DFT results

## Mg₂Ni₃P(022̄1) surface (R3̄m, #166), no spin
r²SCAN results
surface energy: 1.60 J m⁻²

## FeCo₈ (I4/mmm, #139)
r²SCAN results
ΔE_f: -0.01 eV per atom

## MgHgSi₂P₄ (I4̄, #82)
r²SCAN results
mean atomic volume: 20.9 Å³ per atom

## ScTiO (P4/nmm, #129), element: Ti
r2SCAN, initial state alone results
average titanium 2p3/2 XPS binding energy (initial-state estimate): 453.18 eV
maximum Ti 2p3/2 BE difference between sites (initial-state estimate): 0.00 eV

## YAsP₄ (P2₁/m, #11)
DD-r2SCANH with spin-orbit coupling results
DD-r2SCANH minimum direct gap minus fundamental gap: 0.51 eV

## pyroxene CaNiGe₂O₆
HSE06 (on a learned potential's structures, which DFT didn't relax again where its forces were small, with any size correction from that potential's own relaxations, and in HSE06's lattice) results
remark: here with no correction for the supercell's size
HSE06 migration barrier of interstitial Cu along the lowest-energy path: 0.64 eV

## CsCuO (Cmcm, #63)
r²SCAN results
mean atomic volume: 26.1 Å³ per atom
measured: volume = 25.60 Å³/atom (diffraction)

## Hf3Al3C5 (P63/mmc)
r2SCAN+rVV10 results
incompressibility: 216 GPa

## Cs₂SiSe₄ (C2/m, #12)
r2SCAN+rVV10, with faces that a learned potential relaxed and DFT didn't results
E_form of a 5 nm particle from MLFF-relaxed slabs not re-relaxed in DFT: -0.982 eV per atom

## ScCu3 (Pm-3m)
r²SCAN results
ΔE_f: -0.02 eV per atom

## HfTi₂C₃ (Immm, #71)
r²SCAN results
mass per unit volume: 7.82 g/cm³
energy relative to competing phases: 51 meV atom⁻¹
atomization energy per atom: 7.40 eV per atom
D(E_F): 0.13 per eV per atom

## ScRuZn₂ (Fm3̄m, #225), neutral scandium vacancy, Sc-rich
r²SCAN results
formation enthalpy: -0.66 eV

## In₂S₃ (R3̄c, #167)
r2SCAN+rVV10 results
mean atomic volume: 22.1 Å³ per atom
measured: volume = 21.83 Å³/atom (diffraction)

## Ga₈SbAs₇ (F4̄3m, #216)
r²SCAN results
ΔE_f: -0.41 eV per atom

## Zn2SnSiN4 (Pmn21), Ga on Si's site
the study of a defect (r2SCAN, against HSE06's band edges) results
defect formation energy E_f (E_F at midgap, most favorable chemical potentials): 1.03 eV

## TlFeMo₂O₈ (Pnma, #62)
r2SCAN+U+rVV10 results
mass per unit volume: 5.43 g/cm³
energy relative to competing phases: 11 meV atom⁻¹

## defect pyrochlore PbTcO₃
r²SCAN results
remark: the magnetic order is undecided
net spin moment: 0.50 μB/atom

## TiMo₇(112) surface (P4/mmm, #123)
r²SCAN results
workfunction: 4.52 eV

## Ba₂PrGaS₅ (Fmmm, #69)
r²SCAN results
remark: 4f moments left out
net spin moment: 0.00 μB/atom

## HfTa3Si2 (Fmm2), (001) surface
r²SCAN results
surface energy: 2.97 J m⁻²

## Hf(CN₂)₂ (Pbcn, #60), lanthanum incorporated on the hafnium sublattice
the study of a defect (r2SCAN, against HSE06's band edges, with one trapped carrier's self-interaction removed) results
defect formation energy E_f (E_F at midgap, most favorable chemical potentials): 1.51 eV

## ZrSe₅ (Cmcm, #63)
r2SCAN+D4 results
net spin moment: 0.00 μB/atom

## Au2SnF8 (P-1)
r2SCAN+rVV10 results
mass per unit volume: 7.05 g/cm³
energy relative to competing phases: 23 meV atom⁻¹
atomization energy per atom: 3.41 eV per atom

## ScGa₂ (Cmmm, #65)
r²SCAN results
elastic shear modulus: 60 GPa
Young modulus: 145 GPa